Calculated properties

La3BiO6 [R-3]
functional: DFT (PBEsol)
ε_s: 30.5

LaTe₂ [C2/m], uniaxial strain ε = -0.75% along [100]
functional: DFT (PBEsol)
remark: doubtful
average high-frequency dielectric constant: 14.75
direction-averaged n(0): 3.841

Nb₃SeS₈ [C2/m]
functional: DFT-LDA
D(E) averaged from about 0.4 eV below to about 0.4 eV above E_F: 0.547 states/eV per atom

AlGaSe₅ [I4̄]
functional: DFT (PBEsol)
lowest optical phonon frequency at Γ (imaginary shown as negative): 83.98 1/cm
average high-frequency dielectric constant: 10.81
direction-averaged n(0): 3.287
birefringence n_∥ − n_⊥ relative to the optic axis: -0.712

SrO₂ [Cmcm]
functional: PBEsol+D3
remark: doubtful: it relaxed to a cell whose proportions differ from the given one's by over 8%
volume: 16.5 Å³/atom
observed: SrO2 (I4/mmm): volume = 13.76 Å³/atom (diffraction)

BaInAlTe₄ [P4/nbm]
functional: r2SCAN+D4
ε_s: 10.1

Ba2MgInAl6 [C222]
functional: DFT (PBEsol)
bulk modulus: 50 GPa

ScBiS2 [P1]
functional: HSE06 hybrid DFT
theoretical band-gap energy: 0.90 eV

Rh [R3̄m]
functional: GFN1-xTB (tight binding)
lowest optical phonon frequency at Γ (imaginary shown as negative): 73.90 1/cm

Rb₂VF₄ [I4/mmm], (001) biaxial strain, ε = -0.5%
functional: EV93
largest local spin magnetic moment μ_spin: 2.691 Bohr magnetons

Mg4LaY [F-43m]
functional: DFT (PBEsol)
lowest optical phonon frequency at Γ (imaginary shown as negative): 72.23 1/cm

Sn7Si9 [R3m], on the lattice of Ge7Si9
functional: DFT-LDA
D(E) averaged from about 0.4 eV below to about 0.4 eV above E_F: 0.155 states/eV per atom